DFT results

Ti2CrN (space group P63/mmc) by HSE -> magnetic moment 0.63 μB/atom
ZrTi3Se6Te2 (space group P3m1, trigonal) by HSE (remark: doubtful: it includes the strain energy of another functional's geometry) -> formation energy -1.23 eV/atom
RuCuAl (space group Imma, orthorhombic) by r²SCAN -> longest distance from Ru to its first shell of neighbours 2.995 Å
SeOI2 (space group Pmmn) by rev-vdW-DF2 (remark: doubtful) -> hole mass (harmonic mean over directions) 2.277 m_e
LiAuH2S2 (space group Pm), at 12 GPa by r²SCAN -> hole mass (harmonic mean over directions) 0.335 m_e
GeSi3C3 (space group R3m) by GGA-PBEsol -> formation energy 0.45 eV/atom
CoWAs2 (space group P63/mmc) by r2SCAN-L -> theoretical band gap 0.00 eV
Ta3NbSn2S12 (space group P1) by DFT-LDA (remark: doubtful: it includes the strain energy of another functional's geometry) -> formation energy -0.80 eV/atom
NaAg2AlCl6 (space group R3, rhombohedral), +2.4% biaxial strain parallel to (10-10) by r²SCAN -> lattice constant c 17.74 Å, density 3.493 g/cm³, mean distance to the nearest neighbour 2.434 Å, shortest distance from Ag to its first shell of neighbours 2.604 Å, longest distance from Ag to its first shell of neighbours 3.064 Å, strain normal to the (10-10) plane -2.325 %
C14H24Si2 (space group C2/m), at 1.5 GPa by HSE06+D3 -> lattice constant a 13.43 Å, lattice constant b 10.16 Å, lattice constant c 5.380 Å, density 1.177 g/cm³, mean distance to the nearest neighbour 1.131 Å, shortest distance from C to its first shell of neighbours 1.081 Å [experiment: C14H24Si2 (C2/m): a = 14.083, b = 10.649, c = 5.723 Å (single crystal, 173 K, single-crystal X-ray diffraction, on the paper's own axes)]
Pt5Ni4 (space group C2/m, monoclinic) by BLYP -> magnetic moment 0.47 μB/atom
Au2PdAg (space group Fm-3m) by AM05 -> volume 16.3 Å³/atom
TiMoTaC3 (space group P3m1), -1% uniaxial strain along [0001] by HSE -> theoretical band gap 0.00 eV
r-boron nitride (space group R3m, rhombohedral) by B3LYP -> theoretical band gap 5.81 eV [experiment: optical gap = 5.95 eV (3-layer polytype, 8 K, micro-photoluminescence)]
Xe (xenon) (space group P63/mmc, hexagonal) by rVV10 -> electron effective mass 0.35 m_e
AgI3 (space group R-3m, rhombohedral), at p = 4.5 GPa by r²SCAN -> volume 33.8 Å³/atom
Co2C (dicobalt carbide) (space group Pbcn, orthorhombic) by HSEsol -> density of states within about 0.4 eV of the Fermi level 0.555 states/eV per atom
CdSnO3 (cadmium metastannate) (space group R-3c, rhombohedral), +2% biaxial strain parallel to (0001) by HSE -> onset of strong absorption (10 per μm) 3.649 eV, reflectance at 589 nm 12.66 %, refractive index at 589 nm 2.104, extinction coefficient at 589 nm 0.000, refractive index at 193 nm 2.238, extinction coefficient at 193 nm 0.503
InBN2 (space group R3m) by HSE -> density 6.112 g/cm³, mean distance to the nearest neighbour 1.699 Å, lattice constant a 3.062 Å, lattice constant c 15.42 Å, mean distance from the In site to its 4 nearest neighbours 2.069 Å
TaZrSe2 (space group P63/mmc, hexagonal) by GGA-PBEsol -> volume 20.9 Å³/atom
Lu2Pt3PdGa2 (space group P3m1, trigonal) by DFT-LDA -> density of states within about 0.2 eV of the Fermi level 0.506 states/eV per atom
Cd6SnSiNF (space group F-43m, cubic) by r²SCAN -> density 7.056 g/cm³, mean distance to the nearest neighbour 2.493 Å, lattice constant a 9.299 Å, mean distance from the Cd site to its 2 nearest neighbours 2.325 Å
brookite (titanium dioxide), -1.5% biaxial strain parallel to (001) by GFN1-xTB (tight binding) (remark: doubtful) -> electron effective mass 2.77 m_e [experiment: unstrained TiO2 (anatase, I41/amd): electron mass = 1 m_e (single crystal)]
MgTaVO6 (space group Cm, monoclinic) by HSE -> volume 11.7 Å³/atom